Simulation summary

Q: What does r2SCAN+U give for NiF3 (space group #149)?
A: The density is 4.65 g/cm³.

Task: estimate the LDA result for BaMnON (space group P4/nmm) (compare: mixture).
Answer: volume in LDA 13.86 Å³ per atom, formation energy in LDA -1.580 eV per atom and largest moment on an atom in LDA 2.73 μB

Q: What does r2SCAN+U give for LiLa4NiO8 (space group #65)?
A: The volume is 13 Å³ per atom.

Q: What does r2SCAN give for SrCaSi4 (space group #119)?
A: The volume is 22 Å³ per atom.

Task: estimate the r2SCAN result for Sr3ZnTa2O9 (space group #164).
Answer: formation energy -3.1 eV per atom

Task: estimate the r2SCAN+rVV10 result for MoOCl3 (space group #14).
Answer: volume 23 Å³ per atom

Task: estimate the r2SCAN+U result for Ca3Fe2O5Br2 (space group Imm2).
Answer: formation energy -2.4 eV per atom

Q: What does r2SCAN give for Mg2Ni4In3 (space group R-3m)?
A: The density is 7.32 g/cm³, the energy above competing phases is 12 meV/atom, the cohesive energy is 3.45 eV/atom and the states at Fermi level is 0.46 per eV per atom.

Task: estimate the r2SCAN result for UTeO6 (space group #148).
Answer: density 6.60 g/cm³, energy above competing phases -21 meV/atom and cohesive energy 5.19 eV/atom

When PtP2 (Pa-3) is measured, the volume is 15.40 Å³/atom (diffraction).
Task: estimate the PBE result for pyrite-type PtP2.
Answer: volume 16 Å³ per atom

As measured, As2Te3 (C2/m) has a volume of 28.47 Å³/atom (diffraction).
Task: estimate the rev-vdW-DF2 result for As2Te3 (space group #1).
Answer: volume 29 Å³ per atom

Q: What does r2SCAN give for MoRuP (space group #189)?
A: The shear modulus is 121 GPa and the Young's modulus is 315 GPa.

Q: What does r2SCAN give for GdMn2B6 (space group #71)?
A: The formation energy is -0.6 eV per atom.

Q: What does r2SCAN give for GdNiP (space group #194)?
A: The bulk modulus is 128 GPa.

Q: What does r2SCAN give for TlAuF4 (space group P31)?
A: The formation energy is -1.5 eV per atom.

Q: What does r2SCAN with spin-orbit coupling in second variation give for BaMgMnBi2 (space group #164)?
A: The orbital moment of the most magnetic atom in r2SCAN is 0.061 μB.

Experiment gives AlF3 (R-3c) a volume of 10.92 Å³/atom (diffraction).
Task: estimate the r2SCAN result for AlF3 (space group #198).
Answer: volume 11 Å³ per atom

Q: What does r2SCAN give for RhSi (space group Pnma)?
A: The magnetic moment is 0.0 μB per atom.

Q: What does r2SCAN+U give for V3O4F2 (space group #31)?
A: The formation energy is -2.7 eV per atom.

Experiment gives Lu2O3 (I213) a volume of 13.94 Å³/atom (diffraction).
Q: What does PBE give for Lu2O3 (space group #167)?
A: The volume is 14 Å³ per atom.

Q: What does r2SCAN give for Li3LuSb2 (space group #164)?
A: The density is 5.89 g/cm³, the energy above competing phases is -8 meV/atom and the cohesive energy is 3.27 eV/atom.

Q: What does r2SCAN+rVV10 give for Tl2Pt3SeS3 (space group #2)?
A: The magnetic moment is 0.0 μB per atom.

Q: What does PBE give for LiHF2 (space group R-3m)?
A: The computed least direct gap is 8.25 eV.

Q: What does rev-vdW-DF2 give for CaHfS3 (space group #63)?
A: The volume is 21 Å³ per atom.

Q: What does PBE give for KI3 (space group #12)?
A: The volume is 68 Å³ per atom.

Task: estimate the PBE result for ThUS3 (space group #62).
Answer: largest atomic moment 2.32 μB, magnetisation 0.00 T, size of the spin polarisation at Fermi level 0.0 % and lead of parallel spins over the best other order -11 meV per magnetic atom

Q: What does LDA against the same structure give for YPtAl (space group #189) (compare: structure)?
A: The energy in LDA above the lower structure in its try's report is 28 meV per atom.

Task: estimate the r2SCAN+rVV10 result for HgThTe (space group #129).
Answer: computed band gap 0.0 eV

Q: What does HSE06 give for Rb2PtBr4 (space group #123)?
A: The computed least direct gap is 2.92 eV.

Experiment gives Na6Si2O7 (phase not stated) a formation enthalpy of -3632 kJ/mol (298 K).
Task: estimate the a learned potential, on a structure that the potential relaxed and DFT didn't result for Na6Si2O7 (space group #2).
Answer: volume by a learned potential, on a structure that it relaxed and DFT didn't 13.15 Å³ per atom, formation energy by a learned potential, on a structure that it relaxed and DFT didn't -2.443 eV per atom and energy above rivals by a learned potential, on a structure that it relaxed and DFT didn't 56 meV per atom

Q: What does r2SCAN+rVV10 give for BaAgAs (space group #194)?
A: The density is 6.49 g/cm³, the energy above competing phases is -79 meV/atom and the cohesive energy is 3.77 eV/atom.

Task: estimate the PBEsol+DMFT at 600 K, paramagnetic result for BaSrMo2O6 (space group P4/mmm) (double counting: following, kelvin: 600).
Answer: paramagnet's gap by DMFT 0.0 eV, mass enhancement by DMFT 1.6, electronic heat capacity coefficient γ by DMFT, per formula unit 16.6 mJ/(mol K²), paramagnet's largest lasting local moment along one axis by DMFT 0.6 μB and largest instantaneous local moment along one axis by DMFT 1.80 μB